DFT results

A Sn dopant on a Si site (Sn_Si) in Ti2SiGe3 (space group C222) (1/6 substitution) was studied in HSE06, where its N(E) within ~0.4 eV of E_F equals 0.293 states/eV per atom.

An In dopant on a Ga site (In_Ga) (site 3 of 7) in Ga7AlTe2Se6 (space group P3m1) (1/28 substitution) was studied in PET-OMat-S (machine-learned potential) (remark: doubtful: it includes the strain energy of another functional's geometry), where its energy of substitution equals 0.15 eV.

Neutral Pd on the Zr site (Pd_Zr) in Zr6PtPd (space group Pm-3) (cell size N_atoms = 32) was studied in r²SCAN, where its average outward breathing displacement of the defect's nearest neighbours equals -0.033 Å and its maximum atomic displacement in the host lattice equals 0.124 Å.

Within r²SCAN, Mg4Zr2Ag3AuGa4 (space group Pm) is found to have an average distance d_avg from Au to the 11 nearest atoms of 2.906 Å and an average distance d_avg from Ag to the 11 nearest atoms of 2.906 Å.

Within PBEsol, K3AgAu2As2 (space group C2/m) is found to have a heat of formation of -0.42 eV atom⁻¹.

Within PBEsol, a Ca dopant on a Ba site (Ca_Ba) (site 1 of 2) in BaTiO3 (space group C222_1) (1/6 substitution) is found to have an energy of substitution of 0.58 eV.

Within LDA, the (110) face of Ti4RhCo (space group P4/mmm) (8.5 Å slab) (remark: doubtful: it includes the strain energy of another functional's geometry) is found to have a surface formation energy of 2.49 J/m^2.

Within r²SCAN, the (110) face of IrRhAl2 (space group Fm-3m) (6.3 Å slab) is found to have a surface formation energy of 2.11 J/m^2.

Within r²SCAN, a Ge dopant on a Ga site (Ge_Ga) in LaIr2Ga2 (space group I4/mmm) (1/10 substitution) is found to have a N(E) within ~0.4 eV of E_F of 0.418 states/eV per atom.

CuAgSn8 (space group C222) was studied in revTPSS (remark: doubtful: it includes the strain energy of another functional's geometry), where its energy relative to the composition-weighted average of AgSn4 and CuSn4 in their Ccce forms equals 0.001 meV/atom.

Mg14ZnSi (space group P-6m2) was studied in r2SCAN+rVV10, where its N(E) within ~0.4 eV of E_F equals 0.375 states/eV per atom.

Within r2SCAN+rVV10+SOC, the (100) surface of Ca2Pd3 (space group P4/mbm) (14.0 Å film) is found to have a work function Φ of 3.23 eV.

Within r2SCAN+rVV10, the (001) surface of Co2Ni (space group I41/amd) (10.3 Å film) is found to have a work function Φ of 4.62 eV.

NaLi3PtO4 (space group Cm) was studied in r²SCAN, where its average volume per atom equals 11.3 A^3/atom.

Within PBEsol, the (10-10) face of FePt2 (space group P-62m) (12.7 Å slab) is found to have a surface formation energy of 2.07 J/m^2.

Within r2SCAN+rVV10, a Li dopant on a Mo site (Li_Mo) in A15 Mo3Al (1/24 substitution) is found to have a N(E) within ~0.4 eV of E_F of 0.489 states/eV per atom.

MnFe2Si (space group Fm-3m) was studied in PBEsol, where its lattice parameter a equals 5.520 Å. Experiment gives MnFe2Si (Fm-3m) a = 5.663 Å (L21, 298 K).

chalcopyrite AgTlS2 was studied in BEEF-vdW, where its elastic modulus C44 equals 17.50 GPa, its polycrystalline Poisson's ratio ν (Hill average) equals 0.369, its longitudinal wave speed c_L in a polycrystal equals 3.159 km s⁻¹, its transverse elastic wave velocity in the polycrystal equals 1.438 km s⁻¹ and its Debye temperature from elastic wave velocities equals 160.2 K.

An Al dopant on a Ga site (Al_Ga) (site 2 of 5) in Rh3Ga5 (space group P-1) (1/20 substitution) was studied in r2SCAN+rVV10, where its energy of substitution equals -0.47 eV.

Within HSE06, the (010) face of Y2ScN3 (space group Immm) (9.5 Å slab) is found to have a calculated band-gap energy of 1.16 eV.

Within PBEsol, a Ta dopant on an As site (Ta_As) in Cu3AsS4 (space group P-43m) (1/4 substitution) is found to have an energy of substitution of -2.30 eV.

1T-PtSe2 (space group P-3m1) was studied in SCAN+rVV10, where its average volume per atom equals 21.4 A^3/atom. As measured, it has a volume of 20.18 Å³/atom (diffraction).

Within HSE06, a Ni dopant on a Ca site (Ni_Ca) in K2NiF4-type Ca2SiO4 (25% Ni-doped) is found to have a lattice parameter a of 3.545 Å, a unit-cell parameter c of 11.54 Å, a mean dopant-site bond length (CN = 9) of 2.484 Å and a relative change in mean atomic volume of -1.988 %.

Within HSE06, the (11-20) surface of RbKZn2P2 (space group P-3m1) (10.1 Å film) is found to have a calculated band-gap energy of 1.90 eV.